intermetallic ScZr2Au3Al3 (#38), (001) plane strained biaxially by +2% by HSE06 -> volume 18.9 Å^3/atom
intermetallic Ba4Pt (#221), (001) plane strained biaxially by +0.75% by HISS -> volume 53.7 Å^3/atom
HfZr2S3Te3 (#8), (001) plane strained biaxially by +1.2% by r2SCAN+D3(BJ) -> volume 27.4 Å^3/atom
intermetallic Zr8Mo (#139) by PBEsol -> volumetric mass density 7.205 g/cc, average nearest-neighbor distance ⟨dNN⟩ 2.929 Å, a-axis lattice constant 10.68 Å, unit cell dimension c 3.337 Å, mean first-shell distance at the Zr site 3.153 Å
BaAuSn (Pmmm) by PET-OMat-S (machine-learned potential) -> polycrystalline shear modulus in the Voigt-Reuss-Hill approximation 15.28 GPa, modulus of elasticity (Hill average) 40.64 GPa, ν (Hill average) 0.330, longitudinal wave speed cL in a polycrystal 2.810 km/s, transverse acoustic velocity vT in polycrystalline form 1.417 km/s, Debye temperature from elastic wave velocities 147.6 K
Ag4In4Se5S3 (#1) by HSE06 -> volume 26.9 Å^3/atom
Pb2SeS (P4/mmm) by CAM-B3LYP -> calculated E_gap 3.17 eV; vs experiment: PbS0.5Se0.5 (alloy, Fm-3m): band gap = 0.33 eV (300 K)
AgHg2AlSe4 (silver mercury aluminum selenide) (#121) by PET-OMat-S (machine-learned potential) (remark: without LO-TO splitting) -> ω_max(Γ) 323 cm⁻¹
GdVO4 (gadolinium vanadium oxide) (#141), (100) plane strained biaxially by +0.75% by PBEsol (remark: doubtful) -> harmonic mean of the directional hole effective masses 5.159 m_e
Pd7Au2 (P-31m) by LDA -> volume 14.7 Å^3/atom
Zr2Cr2CN3 (#44), FM spin arrangement by r²SCAN -> near-Fermi-level density of states (DOS, window half-width ≈ 0.4 eV) 0.418 states/eV per atom, near-EF spin polarization 35.86 %, maximum atom-resolved spin moment 1.450 μB
Fe9Pt (P-6m2), on the lattice of Ru9Pt by PBEsol -> average nearest-neighbor distance ⟨dNN⟩ 2.634 Å, ⟨d⟩ from the Fe site to its 12 NNs 2.668 Å